Computed values

Formula & Space group & Case & expt. & Functional & Remark & Result \\
\hline
PbGe2F6 & C2/m & - & - & PBEsol & - & hole effective mass (harmonic mean over directions) 1.300 m0 \\
Cd3GeS3Te & Amm2 & - & - & r2SCAN & - & hole effective mass (harmonic mean over directions) 0.660 m0 \\
C28H22O2S4 & P21/c, no. 14 & - & - & r2SCAN+rVV10 & - & hole effective mass (harmonic mean over directions) 1.580 m0 \\
C18H14O2Se2 & P-1, no. 2 & - & - & r2SCAN+D3(BJ) & doubtful & hole effective mass (harmonic mean over directions) 1.434 m0 \\
RaSb2O6 & P-31m & - & - & HSE06 & doubtful & hole effective mass (harmonic mean over directions) 1.665 m0 \\
AgGdOSe & P4/nmm, no. 129 & - & - & PBEsol+U+SOC & - & hole effective mass (harmonic mean over directions) 0.354 m0; maximum local spin moment 6.812 μ_B; magnitude of the largest atomic orbital magnetic moment 0.009 μ_B \\
Cd2HgZn2Te5 (cadmium mercury zinc telluride) & R3m, no. 160 & - & - & PBEsol & doubtful: the gap is so narrow that the bands may be inverted & hole effective mass (harmonic mean over directions) 0.081 m0 \\
LiBSe2 & I-42d, no. 122 & - & - & r2SCAN+D3(BJ)-ATM+SOC & - & hole effective mass (harmonic mean over directions) 0.382 m0 \\
ordered RbI1.5Br0.5 & C2/m, no. 12 & on the lattice of K2I3Br & - & TASK & doubtful & hole effective mass (harmonic mean over directions) 1.825 m0 \\
ZrGeSiN4 & Imma & -0.5% biaxial strain in the (001) plane & - & PBEsol & doubtful & hole effective mass (harmonic mean over directions) 0.641 m0 \\
WSe2 (tungsten selenide) & P-6m2, no. 187 & - & WSe2 (monolayer, P63/mmc): hole mass 0.45 m_e (monolayer, temperature dependence of Shubnikov-de Haas oscillation amplitude) & r2SCAN+D3(BJ) & - & hole effective mass (harmonic mean over directions) 0.899 m0 \\
AlGa2N3 (aluminum gallium nitride) & P-3m1, no. 164 & - & - & rev-vdW-DF2 & - & hole effective mass (harmonic mean over directions) 2.180 m0 \\
C6N6O3 & P21, no. 4 & at 2 GPa & - & rVV10 & doubtful & hole effective mass (harmonic mean over directions) 3.938 m0 \\
ordered Zr0.75Hf0.25O2 & Pmm2, no. 25 & +4.5% shear strain between [100] and [010] & - & rev-vdW-DF2 & doubtful & hole effective mass (harmonic mean over directions) 1.118 m0 \\
KGdTe2 (potassium gadolinium telluride) & R-3m, no. 166 & - & - & PBEsol & - & hole effective mass (harmonic mean over directions) 0.291 m0; maximum local spin moment 6.955 μ_B \\
ordered MgSe0.8Te0.2 & I4/mmm, no. 139 & - & - & PBEsol & doubtful & hole effective mass (harmonic mean over directions) 0.340 m0 \\
YInAl2O6 & Cm & - & - & PBEsol & - & hole effective mass (harmonic mean over directions) 1.738 m0 \\
LiBa2O6Br & Fm-3m & - & - & LDA & doubtful: the gap is so narrow that the bands may be inverted & hole effective mass (harmonic mean over directions) 1.389 m0 \\
alpha-Al2SrO4 & - & -1.5% biaxial strain in the (100) plane & - & PBEsol & doubtful & hole effective mass (harmonic mean over directions) 6.753 m0 \\
RbTaO3 (rubidium tantalum oxide) & Pm-3m, no. 221 & on the lattice of KTaO3 & - & PBEsol & doubtful & hole effective mass (harmonic mean over directions) 1.375 m0 \\
orthorhombic CsPbBr3 & Pnma & -0.5% biaxial strain in the (010) plane & unstrained CsPbBr3 (Pnma): hole mass 0.26 m_e (angle-resolved photoelectron spectroscopy) & PBEsol & - & hole effective mass (harmonic mean over directions) 1.372 m0; strain energy 0.162 meV atom⁻¹; ⟨σ∥⟩ (tension positive) -0.116 GPa \\
Y2Sc2InN5 (yttrium scandium indium nitride) & C2/m, no. 12 & - & - & PBEsol & - & hole effective mass (harmonic mean over directions) 0.488 m0; median energy of optical excitations 4.689 eV; relative energy E_rel (reference: Imm2 ordering) -6.318 meV atom⁻¹ \\
As2OS2 & C2/m, no. 12 & - & - & OFR2 & doubtful & hole effective mass (harmonic mean over directions) 1.086 m0 \\
SrPb2Te3 (strontium lead telluride) & P-3m1, no. 164 & - & - & WC & - & hole effective mass (harmonic mean over directions) 0.230 m0; median energy of optical excitations 2.758 eV \\